In experiments on IrSi3 (P63mc), a = 4.35, c = 6.63 Å (hexagonal). IrSi3 in P63mc was studied in DFT-PBE, where its a equals 4.778 Å and its lattice parameter c equals 6.425 Å. As measured, Al2Y (Fd-3m) has a bulk modulus of 80 GPa. Within MS2, C15 Al2Y is found to have a K_0 of 85 GPa. Within DFT (LDA), Eu3S4 in I-43d is found to have a spin contribution to the Eu magnetic moment of 6.39 Bohr magnetons. Within HSE06+D3, KOs2O6 in Fd-3m is found to have a theoretical lowest direct bandgap of 0.48 eV. In experiments on TiTe2 (P-3m1), the formation enthalpy is -50.9 kcal/mol, or -0.736 eV/atom. CdI2-type TiTe2 was studied in HSEsol, where its formation energy equals -0.84 eV/atom. Within r2SCAN0, Reuss's bound, as under hydrostatic pressure, 1T-TiSe2 is found to have a K_0 of 16 GPa. Within HSEsol, Al6BeO10 in P21/c is found to have an a of 8.866 Å, a unit-cell edge length b of 13.729 Å, a lattice parameter c of 9.492 Å and a lattice angle β of 90.03 °. LiNb3O8 in P21/c was studied in PBE+D3, where its formation energy equals -2.64 eV/atom. Experimentally, MnSe2 (Pa-3) has a volume of 22.02 Å³/atom (diffraction). pyrite-type MnSe2 in Pa-3 was studied in B3LYP, where its atomic volume equals 23.6 Å3/atom. As measured, Nb5Ga3 (I4/mcm) has a volume of 16.78 Å³/atom (diffraction). Nb5Ga3 in I4/mcm was studied in B3LYP, where its atomic volume equals 17.3 Å3/atom. Experimentally, Ti3GeC2 (P63/mmc) has a highest zone-centre phonon of 664 cm⁻¹ (highest Raman-active mode, A1g, Raman spectroscopy). Ti3GeC2 MAX phase was studied in PET-MAD, harmonic, on a structure that the potential relaxed and DFT didn't (remark: without LO-TO splitting), where its highest Γ-point phonon frequency equals 631 cm⁻¹. Within DFT-PBEsol, zinc-blende AlP in F-43m is found to have a c33 of 128 GPa, a c44 of 59.4 GPa and a c66 of 59.4 GPa. Experimentally, EuGa2Se4 (Fddd) has a volume of 26.18 Å³/atom (diffraction). Within vdW-DF3-opt2, EuGa2Se4 in Fddd is found to have an atomic volume of 25.8 Å3/atom. lacunar spinel V4AlS8 in F-43m was studied in optB88-vdW, where its formation energy equals -1.12 eV/atom. As measured, OsS2 (Pa-3) has a volume of 14.79 Å³/atom (diffraction). pyrite-type OsS2 in Pa-3 was studied in DFT (r2SCAN), where its atomic volume equals 14.9 Å3/atom. CuAl2-type Mn2B was studied in DFT (r2SCAN), where its spin contribution to the Mn magnetic moment equals 2.64 Bohr magnetons. Experiment gives NaBF4 (Cmcm) a = 6.837, b = 6.262, c = 6.792 Å (diffraction, on the paper's own axes). ferruccite (NaBF4) was studied in optB88-vdW, where its a equals 6.788 Å, its unit-cell edge length b equals 6.140 Å and its lattice parameter c equals 6.794 Å. In the lab, Te (P3121) shows a band gap of 0.33 eV. Within PBE0, trigonal Te in P3121 is found to have a theoretical E_g of 1.73 eV. As measured, AlTi2N (P63/mmc) has a shear modulus of 112 GPa (ultrasonic pulse echo), a Young's modulus of 285 GPa (polycrystal, resonant ultrasound spectroscopy) and a Poisson's ratio of 0.18 (MAX phase, hexagonal). Within B3LYP, MAX-phase AlTi2N is found to have a G (polycrystalline average) of 121 GPa, a tensile modulus (isotropic) of 290 GPa, an isotropic Poisson ratio ν of 0.203, a c11 of 327 GPa, a c12 of 75.7 GPa and a c13 of 91.5 GPa. Within r2SCAN+D3, cubic double perovskite WMgBa2O6 is found to have a formation energy of -3.06 eV/atom. Measurements on Bi3O4Cl (C2/c) find a volume of 18.66 Å³/atom (293 K, diffraction). Bi3O4Cl in C2/c was studied in DFT-PBEsol, where its atomic volume equals 18.4 Å3/atom. Within HSEsol, MnPb2O4 in P-421c is found to have a formation energy of -1.41 eV/atom. Experiment gives GdRh2Si2 (I4/mmm) a = 4.042, c = 9.986 Å (ThCr2Si2-type tetragonal, powder X-ray diffraction). GdRh2Si2 in I4/mmm was studied in r2SCAN0, where its a equals 4.029 Å and its lattice parameter c equals 9.954 Å. Experiment gives PbF2 (Fm-3m) a static permittivity of 29.3 (cubic). Within r2SCANh, PbF2 in Fm-3m is found to have an ε(0) of 32.2. CaCu5-type LaNi5 in P6/mmm was studied in revPBE, where its spin contribution to the Ni magnetic moment equals 0.39 Bohr magnetons. As measured, BiSbTeSe2 (alloy, R-3m) has a static permittivity of 200 (in the basal plane, Drude-Lorentz fit of far-infrared reflectivity). BiSbTeSe2 in R3m was studied in DFT (LDA), where its ε(0) equals 90.1. When AlNiY (P-62m) is measured, a = 7.045, c = 3.845 Å (hexagonal ZrNiAl type, 300 K, powder XRD). Within BLYP, AlNiY in P-62m is found to have an a of 7.142 Å and a lattice parameter c of 3.861 Å. When FeCO3 (R-3c) is measured, the formation enthalpy is -740.57 kJ/mol, or -1.5351 eV/atom (siderite, 298 K). Within BEEF-vdW, siderite (FeCO3) in R-3c is found to have a formation energy of -1.22 eV/atom. Experimentally, RbClO3 (R3m) has a formation enthalpy of -392.4 kJ/mol (298 K). RbClO3 in R3m was studied in DFT-PBEsol, where its formation energy equals -0.83 eV/atom. alpha-MoMnO4 was studied in PBE0, where its theoretical lowest direct bandgap equals 4.57 eV. When CoO (Fm-3m) is measured, the zone-centre LO phonon is 552 cm⁻¹ (rock-salt, 298 K, IR reflectance). Within RPBE, cubic CoO in Fm-3m (remark: the same as without the splitting, since it is a metal in RPBE) is found to have a highest Γ-point phonon frequency including LO-TO splitting of 293 cm⁻¹. Measurements on SnGa4Ba4Se12 (P-421c) find a band gap of 2.16 eV (tetragonal). Within rVV10, SnGa4Ba4Se12 in P-421c is found to have a theoretical E_g of 1.10 eV.